Computed values

Task: estimate the r2SCAN result for Sr<sub>2</sub>Ni<sub>3</sub>IrGe<sub>4</sub> [P-4m2, tetragonal].
Answer: atomic volume 17.5 Å³ per atom

Q: What does r2SCAN give for CrZr2Se4 [C2/m]?
A: The atomic volume is 22.1 Å³ per atom.

Q: What does r2SCAN give for La<sub>4</sub>ScAg<sub>5</sub> [P4/mmm, tetragonal]?
A: The atomic volume is 26.0 Å³ per atom.

Q: What does r2SCAN give for LaScAu<sub>4</sub>In<sub>2</sub> [R-3m, rhombohedral]?
A: The atomic volume is 21.4 Å³ per atom.

Q: What does r2SCAN+rVV10 give for Ag4CuCl7 [Cm]?
A: The atomic volume is 20.6 Å³ per atom.

Q: What does r2SCAN+rVV10 give for Ag<sub>2</sub>Cu<sub>2</sub>Cl<sub>7</sub> [C2/m, monoclinic]?
A: The atomic volume is 24.1 Å³ per atom.

Task: estimate the r2SCAN+rVV10 result for C<sub>26</sub>H<sub>20</sub>N<sub>2</sub>O<sub>8</sub> [P-1, triclinic].
Answer: atomic volume 9.3 Å³ per atom

Task: estimate the r2SCAN+rVV10 result for NbCl<sub>4</sub>F [P-1, triclinic].
Answer: atomic volume 25.5 Å³ per atom
In the lab, NbCl4F (P-1) shows a volume of 26.99 Å³/atom (diffraction).

Q: What does r2SCAN give for VRh<sub>6</sub>Sb [P4/mmm, tetragonal]?
A: The atomic volume is 14.3 Å³ per atom.

Task: estimate the r2SCAN result for Sc<sub>3</sub>RhSi<sub>3</sub> [Pnma, orthorhombic].
Answer: atomic volume 17.1 Å³ per atom

Q: What does r2SCAN+rVV10 give for C<sub>12</sub>H<sub>13</sub>Br<sub>2</sub>N<sub>3</sub>Pd [P-1, triclinic]?
A: The atomic volume is 10.8 Å³ per atom.

Task: estimate the r2SCAN+rVV10 result for Cs2TcI4Br2 [C2/m].
Answer: atomic volume 38.9 Å³ per atom

Q: What does r2SCAN+rVV10 give for C<sub>15</sub>H<sub>12</sub>CrN<sub>2</sub>O<sub>2</sub>S<sub>2</sub> [P-1, triclinic]?
A: The atomic volume is 10.6 Å³ per atom.

Task: estimate the r2SCAN+rVV10 result for Cd2SnCl8 [I-42m].
Answer: atomic volume 29.2 Å³ per atom

Task: estimate the r2SCAN+rVV10 result for BePo (beryllium polonide) [P6<sub>3</sub>mc, hexagonal].
Answer: atomic volume 25.0 Å³ per atom

Q: What does r2SCAN give for Dy3(SeO3)4F [P63mc]?
A: The atomic volume is 15.7 Å³ per atom.
In the lab, it shows a volume of 15.95 Å³/atom (diffraction).